Computed values

zircon (ZrSiO₄) by WC → V/N 11 Å3/atom [measured: volume 10.93 Å³/atom (diffraction)]
KSrP (F4̄3m, #216) by vdW-DF2 → V/N 35 Å3/atom
CsRbOsO₂F₄ (Cm, #8) by LDA → V/N 16 Å3/atom
InAl₃N₃As (Pm, #6) by HSE06 → V/N 14 Å3/atom